Computed values

## Ti₅Mo₄ in P3̄m1, no. 164, +1.2% (101̄0) biaxial strain
GGA-PBEsol results
mean atomic volume: 15.7 A^3/atom

## RbKCo4Te4 in C2/m, no spin
GGA-PBEsol results
mean atomic volume: 22.8 A^3/atom

## BaCu2P2 in I4/mmm, +1.2% biaxial strain in the (100) plane
r²SCAN results
mean atomic volume: 19.6 A^3/atom

## K₃NaAg₂SbBi in Imm2, no. 44
PET-OMat-S (machine-learned potential) results
mean atomic volume: 34.3 A^3/atom

## Er2CF2 in P-3m1
SevenNet-0 (machine-learned potential) results
remark: doubtful: it relaxed to a cell whose proportions differ from the given one's by over 8%
mean atomic volume: 15.8 A^3/atom

## LiAg₂TaSe₄ in I4̄, no. 82
GGA-PBEsol results
mean atomic volume: 25.2 A^3/atom

## TiCoBi in F4̄3m, no. 216
SCAN results
mean atomic volume: 17.5 A^3/atom

## Pt5Al6 in Immm
r²SCAN results
mean atomic volume: 15.1 A^3/atom

## VPt₃ in Pm3̄m, no. 221, +3% (001) biaxial strain
r²SCAN results
mean atomic volume: 15.3 A^3/atom
measured: unstrained VPt3 (Pm-3m): volume = 14.59 Å³/atom (diffraction)

## TaVW2 in Fm-3m
r²SCAN results
mean atomic volume: 15.7 A^3/atom

## FeIn3 in P42/mnm
HSEsol results
remark: doubtful: a missing or small moment may come from starting with too little spin, or none
mean atomic volume: 19.9 A^3/atom

## ordered Zr₀.₅Ti₀.₅Se₂ in P2/m, no. 10
r²SCAN+rVV10 results
mean atomic volume: 23.9 A^3/atom
measured: volume = 23.13 Å³/atom (diffraction)

## ordered Al₀.₇₅Ga₀.₂₅ in Pm3̄m, no. 221
vdW-DF3-opt1 results
mean atomic volume: 16.6 A^3/atom

## Fe₃CoPd₂Ni₆ in P4mm, no. 99, +1.5% (110) biaxial strain
EAM (force field) results
mean atomic volume: 12.0 A^3/atom

## Mg₄Sc₆HfZr in I4/mmm, no. 139, +2% (001) biaxial strain
HSE06 results
mean atomic volume: 23.9 A^3/atom

## CoPt₃Al₁₂ in P4/mmm, no. 123
EAM (force field) results
mean atomic volume: 15.3 A^3/atom